Computed values

With DFT-PBE, we obtain for ScSi2TaO8 (#119) (+2% uniaxial strain along [001], other dimensions held) a mean NN distance of 1.731 Å, a minimum first-shell coordination distance d_min of Si of 1.658 Å and a longest Si–neighbour distance in the first coordination sphere of 1.658 Å.
With DFT-PBEsol, we obtain for Mg2SiO4 (P-3m1) a ΔH_f of -2.9 eV per atom. In experiments on Mg2SiO4 (Pnma), the formation enthalpy is -520.53 kcal/mol (298 K).
Calculations on SiMo4Ge7 (#6) (+1.5% biaxial strain in the (001) plane) with DFT-PBEsol yield a DOS within ~0.4 eV of E_F of 0.156 states/eV per atom, a strain energy per atom of 7.349 meV per atom and an average in-plane stress (σ_xx + σ_yy)/2 (tensile > 0) of 5.158 GPa.
With DFT-PBE, we obtain for YGa3O6 (#146) (-3% biaxial strain in the (0001) plane) a length of lattice vector a of 5.091 Å, a unit-cell edge length c of 14.28 Å, a density ρ of 6.124 g/cc, a mean NN distance of 1.957 Å, a minimum first-shell coordination distance d_min of Y of 2.154 Å and a longest Y–neighbour distance in the first coordination sphere of 2.372 Å.
Calculations on In3GaAs4 (#160) with DFT (r2SCAN) yield a density ρ of 5.472 g/cc, a mean NN distance of 2.571 Å, a length of lattice vector a of 4.244 Å, a unit-cell edge length c of 41.67 Å and an average As-site bond length (4 nearest neighbors) of 2.601 Å.
Calculations on Pb2Bi2Se5 (#164) (-2% biaxial strain in the (0001) plane) with HSE06@PBE yield a computed lowest direct bandgap of 0.831 eV.
Calculations on Ge4S2SeTe (Pm) (-1% uniaxial strain along [100]) with HSE06@PBE yield a computed lowest direct bandgap of 1.145 eV.
With rev-vdW-DF2, we obtain for AlB2N3 (#38) (remark: doubtful) a harmonic mean of the directional hole effective masses of 1.085 m_0.
With HSE03, we obtain for an atomically thin sheet of WSSe (remark: doubtful) a conduction band minimum below the vacuum level of 3.3 eV.
Calculations on Rb2AgSbO4 (#11) (on the lattice of Rb2AgAsO4) with DFT-PBEsol yield a mean NN distance of 2.143 Å and an average Sb-site bond length (4 nearest neighbors) of 1.897 Å.
Calculations on AuO2F6 (#2) with r²SCAN+D3(BJ) (remark: doubtful: the average over energy may be far from the value at the Fermi level itself, and can even change the other way) yield a DOS within ~0.2 eV of E_F of 0.703 states/eV per atom.
Calculations on lithium indium sulfide (LiInS2) (#156) with r²SCAN+D3(BJ) (remark: without LO-TO splitting) yield a highest optical phonon frequency at Γ of 425 1/cm. In experiments on LiInS2 (Pna21), the highest zone-centre phonon is 400 cm⁻¹ (at room temperature, by infrared reflectivity, on a single crystal).
With hybrid DFT (HSE06), we obtain for In2PAs (#31) (+0.75% shear strain between [010] and [001]) a computed lowest direct bandgap of 0.907 eV.
Calculations on Ba2TiPbO6 (Amm2) with TPSS yield an effective mass of electrons of 0.51 m_0.
Calculations on body-centered cubic strontium with PBE+D4 yield a V/N of 56 Å³ per atom. Measurements on Sr (Fm-3m) find a volume of 56.32 Å³/atom (diffraction).
With DFT-PBE, we obtain for Au2CuSn3 (#36) (+2% biaxial strain in the (001) plane, other dimensions held) a DOS within ~0.4 eV of E_F of 0.387 states/eV per atom and an average in-plane stress (σ_xx + σ_yy)/2 (tensile > 0) of 2.987 GPa.
With DFT-PBEsol, we obtain for NbTiSiGe (#47) (remark: without LO-TO splitting) a highest optical phonon frequency at Γ of 368 1/cm.
Calculations on GeSi2N4 (#6) with DFT-PBEsol (remark: doubtful: it includes the strain energy of another functional's geometry) yield a ΔH_f of -0.9 eV per atom.
Calculations on Ba3SrNb2O9 (#194) (-2.25% biaxial strain in the (0001) plane) with DFT (r2SCAN) yield an out-of-plane strain ε_⊥ for the (0001) orientation of 1.982 %.
Calculations on Zn2SeTe (#160) (+2% uniaxial strain along [0001]) with RPBE yield a strain energy per atom of 2.504 meV per atom and a uniaxial stress (+ tensile, − compressive) of 1.338 GPa.
With DFT-PBE, we obtain for W5Mo2 (Fmmm) (+3% biaxial strain in the (001) plane, other dimensions held) a mean NN distance of 2.781 Å, a minimum first-shell coordination distance d_min of Mo of 2.778 Å and a longest Mo–neighbour distance in the first coordination sphere of 2.834 Å.
With GLLB-SC, we obtain for GaAl3Sb2As2 (Pm) (+2% uniaxial strain along [010], other dimensions held) a computed band-gap energy of 0.7 eV.
With DFT-PBEsol, we obtain for GaFeO3 (R-3) a length of lattice vector a of 5.030 Å, a unit-cell edge length c of 13.54 Å, a density ρ of 5.828 g/cc and a mean NN distance of 1.933 Å. Experimentally, GaFeO3 (phase not stated) has a density of 5.53 g/cm³ (Ga(2-x)Fe(x)O3 with x about 1, orthorhombic).
With vdW-DF, we obtain for CuSnO2 (#99) (remark: doubtful: it relaxed to a cell whose proportions differ from the given one's by over 8%) a ΔH_f of -0.9 eV per atom.